* trigonal K$_7$NaCa$_8$Bi$_8$Cl$_{48}$ [#147]: HSEsol volume per atom 31.6 Å^3/atom
* (010) orthorhombic CaB$_2$C$_6$ surface [#42]: r²SCAN+rVV10 (remark: may be polar) γ$_{surf}$ 1.10 J/m2
* PrAgAl2 [R-3m]: r²SCAN (remark: 4f moments left out) magnetization M 0.00 μB per atom
* monoclinic Fe$_3$Al$_8$ [#15]: r²SCAN B$_0$ 114 GPa
* (10$\bar{1}$3) hexagonal BaPdZn surface [#194]: r²SCAN workfunction 2.68 eV
* Ti$_3$SiC$_2$ MAX phase, dilute Br impurity: r²SCAN ΔH$_{sol}$(Br on C site) 3.14 eV, C-site substitutional solution enthalpy of Br at solute saturation 4.81 eV, volume change per Br atom substituting for C 12.9 Å^3
* triclinic Sb$_5$Se$_5$S$_2$ [#1]: r²SCAN ΔH$_f$ -0.23 eV per atom
* B1 BeO: HSE volume per atom 5.9 Å^3/atom; vs observed: BeO (P63mc): volume = 6.90 Å³/atom (diffraction)
* GaGeO3 [P-31m]: HSEsol calculated smallest direct gap 4.16 eV, calculated band gap including spin-orbit coupling 4.06 eV, D$_{calc}$ 5.19 g cm⁻³, ΔE vs. competing phases 51 meV/atom
* (001) monoclinic Hf$_2$Te surface [#12]: RPBE DFT (RPBE) adsorption energy for H* -0.55 eV, DFT (RPBE) adsorption energy for S* -2.10 eV, DFT-RPBE ΔΔE_ads(H − S) 1.55 eV
* CaLaFeVO6 [Pc]: r²SCAN (remark: the magnetic order is undecided) max. atomic moment 3.78 Bohr magnetons, saturation magnetisation μ_0M_s 0.41 T, absolute DOS spin polarization at E$_F$ 100 %, energetic preference for ferromagnetism over the lowest-lying alternative ordering -86 meV per magnetic atom
* gray antimony (Sb): r²SCAN+rVV10 D$_{calc}$ 6.59 g cm⁻³, crystal binding energy relative to isolated atoms 2.80 eV per atom, density of states at the Fermi level 0.074 per eV per atom; vs observed: density = 6697 kg/m³ (α, 298 K), cohesive energy = 2.75 eV per atom (rhombohedral)
* monoclinic CaNb$_4$O$_8$ [#8]: r²SCAN D$_{calc}$ 5.60 g cm⁻³, ΔE vs. competing phases -8 meV/atom, crystal binding energy relative to isolated atoms 6.76 eV per atom, density of states at the Fermi level 0.23 per eV per atom
* delafossite CuAlO2 [R-3m]: HSE ΔH$_f$ -2.19 eV per atom
* rock-salt ScSb [#225]: r²SCAN ΔH$_f$ -1.12 eV per atom; vs observed: formation enthalpy = -224 kJ/mol, or -1.161 eV/atom (298 K, direct synthesis calorimetry)
* Ce2CoCuGe4 [Amm2], (115) surface: r²SCAN+rVV10 γ$_{surf}$ 1.40 J/m2